* AgNiPt2O6 [Immm, no. 71]: r2SCAN+U ΔE_f -0.69 eV per atom
* PbHfF6 [R-3, no. 148]: DFT (PBE) mass per unit volume 7.01 g/cm3, decomposition energy (negative if stable) 58 meV atom⁻¹, cohesive energy 5.23 eV per atom
* cubic Cs3Sb [Fm-3m]: HSE06 hybrid DFT calculated smallest direct gap 1.72 eV [lab value: Cs3Sb (alloy, Fd-3m): band gap = 1.6 eV (300 K)]
* NaSeO3 [P21/m, no. 11]: r2SCAN meta-GGA net magnetic moment μ 0.00 Bohr magnetons per atom